formula	space group	system	functional	remark	result	lab value
B2 ruthenium monoaluminide	Pm-3m	-	PET-OMat-S (machine-learned potential)	-	compression modulus 195 GPa	bulk modulus 208 GPa
BaPt5	P6/mmm	-0.5% biaxial strain in the (0001) plane	LAK	-	cell volume per atom 20.3 Å^3/atom	-
CuZnSi2	Pmn21	-	PBE	doubtful: it includes the strain energy of another functional's geometry	formation energy 0.24 eV/atom	-
VHfN2	Imm2	-	PBEsol	-	cell volume per atom 10.2 Å^3/atom	-
PbSi3C3Sn	P3m1	+3% uniaxial strain along [11-20], other dimensions held	LDA	doubtful: the cells may differ in a second way, such as a distortion that only some of them made, so their differences needn't come from the stated change	near-Fermi-level density of states (DOS, window half-width ≈ 0.4 eV) 0.215 states/eV per atom	-
Ge3Si3N8	P-6	-	r²SCAN	doubtful	hole effective mass m_h* harmonically averaged over directions 4.994 m_0	-
stannic sulfide	I-42d	+1.2% biaxial strain in the (001) plane	HSE06@PBE	-	calculated E_g^dir 2.869 eV	unstrained SnS2 (CdI2 type (C6), P-3m1): smallest direct gap 2.88 eV (direct transition, optical absorption)
ordered Ge0.5Si0.5O2	P1	P1 order with 25% unlike pairs	vdW-DF-C09	doubtful: it includes the strain energy of another functional's geometry	total energy with respect to the C2 configuration with 75% unlike-atom pairs -22.94 meV atom⁻¹	-
shandite-type Ni3Sn2S2	R-3m	at 15 GPa	PBEsol	-	cell volume per atom 14.0 Å^3/atom	Ni3Sn2S2 (R-3m) at ambient pressure: volume 16.25 Å³/atom (diffraction)
FeI3O9	P63	+1.6% uniaxial strain along [0001]	optB88-vdW	not the ground state; doubtful	magnetization M 0.38 μ_B/atom	-
CrSn7Ge2O20	C2/m	-	r²SCAN	-	maximum site-projected spin moment 2.100 μ_B	-
Sc3InAlN5	R3m	+2.4% biaxial strain in the (0001) plane	LDA	-	energy difference ΔE with respect to the unstrained lattice 18.45 meV atom⁻¹; mean in-plane stress σ_∥ (positive = tensile) 11.43 GPa	-
NbTaAsP	Imm2	+0.8% uniaxial strain along [010]	WC	-	near-Fermi-level density of states (DOS, window half-width ≈ 0.2 eV) 0.150 states/eV per atom; average electron speed at the Fermi level 3.471 10⁵ m/s	-
VTaTi2ZrN5	Imm2	-3% uniaxial strain along [001]	PBE	-	magnetization M 0.13 μ_B/atom	-
boron nitride	P-6m2	-	PBE	-	near-Fermi-level density of states (DOS, window half-width ≈ 0.2 eV) 0.212 states/eV per atom; average electron speed at the Fermi level 8.805 10⁵ m/s	-
AgCrS2	R3m	-2% biaxial strain in the (0001) plane	HSEsol	-	calculated energy gap 1.68 eV	-
α-tungstia	P4/nmm	-	HSE06	-	calculated energy gap 1.69 eV	WO3 (phase not stated): band gap 2.8 eV (orthorhombic)
GaScO3	C2/m	-	SevenNet-l3i5 (machine-learned potential)	-	compression modulus 144 GPa	-
AgNi2Pt6Fe3	C2/m	-2.4% biaxial strain in the (010) plane	SevenNet-0 (machine-learned potential)	-	cell volume per atom 14.0 Å^3/atom	-
Ti2CN	Pmm2	+1.6% uniaxial strain along [010]	GFN1-xTB (tight binding)	-	cell volume per atom 10.3 Å^3/atom	-
In2Ga2SeSTe2	-	sheet	PBEsol+D3(BJ)	doubtful	electron affinity 3.97 eV	-
hafnium(IV) silicate	P-421m	at 2.5 GPa	LDA	-	conduction-band effective mass 1.45 m_0	-
Ca6SiGeN2	Fm-3m	-	r²SCAN	-	near-Fermi-level density of states (DOS, window half-width ≈ 0.2 eV) 0.768 states/eV per atom; polycrystalline shear modulus in the Voigt-Reuss-Hill approximation 41.70 GPa; E_VRH 102.1 GPa; stiffness matrix element C11 109.6 GPa; stiffness matrix element C12 37.56 GPa; stiffness matrix element C44 45.99 GPa	-
Sc2InAl3N6	Cm	-4.5% biaxial strain in the (001) plane	r²SCAN	-	conduction-band effective mass 0.58 m_0	-